{"compound": "Cr2GeC MAX phase", "space_group": "P63/mmc", "method": "DFT-PBEsol", "a-axis length [Å]": 2.905, "cell length c [Å]": 11.881, "experiment": "a = 2.95, c = 12.08 Å (MAX phase)"}
{"compound": "anglesite (PbSO4)", "method": "DFT-PBEsol", "a-axis length [Å]": 8.426, "lattice parameter b [Å]": 5.395, "cell length c [Å]": 6.962, "experiment": "a = 8.48 Å (synchrotron powder XRD, on the paper's own axes)"}
{"compound": "D022 TaPd3", "space_group": "I4/mmm", "method": "PBE+D3", "a-axis length [Å]": 3.883, "cell length c [Å]": 7.976, "experiment": "a = 3.89 Å (TiAl3 type (DO22))"}
{"compound": "BaFeSi4O10", "space_group": "P4/ncc", "method": "DFT (LDA)", "a-axis length [Å]": 7.439, "cell length c [Å]": 15.982, "experiment": "a = 7.495, c = 16.05 Å (gillespite, X-ray diffraction)"}
{"compound": "RbPb2Cl5", "space_group": "P21/c", "method": "PBE+D3", "a-axis length [Å]": 8.997, "lattice parameter b [Å]": 7.985, "cell length c [Å]": 12.577, "β [degrees]": 90.17}
{"compound": "Na2Ti2Sb2O", "space_group": "I4/mmm", "method": "DFT-HSE06", "a-axis length [Å]": 4.198, "cell length c [Å]": 16.432, "experiment": "a = 4.153, c = 16.56 Å (diffraction)"}
{"compound": "Rb2CuCl4", "space_group": "Cmce", "method": "DFT-r2SCAN", "a-axis length [Å]": 15.665, "lattice parameter b [Å]": 7.148, "cell length c [Å]": 7.148, "experiment": "a = 15.534, b = 7.197, c = 7.187 Å (diffraction, on the paper's own axes)"}
{"compound": "A15 Cr3Ga", "method": "PBE+D3", "a-axis length [Å]": 4.547, "experiment": "a = 4.645 Å (Cr3Si type)"}
{"compound": "fcc Sr", "method": "rev-vdW-DF2", "a-axis length [Å]": 5.938, "experiment": "a = 6.05 Å (fcc, 298 K)"}
{"compound": "MnSn2", "space_group": "I4/mcm", "method": "r2SCAN+D4", "a-axis length [Å]": 6.697, "cell length c [Å]": 5.544, "experiment": "a = 6.659 Å (CuAl2 (C16) type, X-ray diffraction)"}
{"compound": "La3Ni", "space_group": "Pnma", "method": "PBE+D3", "a-axis length [Å]": 7.035, "lattice parameter b [Å]": 10.028, "cell length c [Å]": 6.469}
{"compound": "Ba5Nb4O15", "space_group": "P-3m1", "method": "revTPSS", "a-axis length [Å]": 5.806, "cell length c [Å]": 11.794, "experiment": "a = 5.79, c = 11.794 Å (powder XRD)"}
{"compound": "B2 MgAg", "space_group": "Pm-3m", "method": "optB88-vdW", "a-axis length [Å]": 3.316, "experiment": "a = 3.287 Å (CsCl type (B2))"}
{"compound": "YVO4", "space_group": "I41/amd", "method": "r2SCAN+rVV10", "a-axis length [Å]": 7.104, "cell length c [Å]": 6.275, "experiment": "a = 7.144 Å (tetragonal)"}
{"compound": "Pd2In3", "space_group": "P-3m1", "method": "DFT-PBE", "a-axis length [Å]": 4.621, "cell length c [Å]": 5.591, "experiment": "a = 4.537, c = 5.508 Å"}
{"compound": "NaVSi2O6", "space_group": "C2/c", "method": "BEEF-vdW", "a-axis length [Å]": 9.796, "lattice parameter b [Å]": 8.797, "cell length c [Å]": 5.355, "β [degrees]": 106.51, "experiment": "a = 9.634, b = 8.741, c = 5.296 Å (on the paper's own axes)"}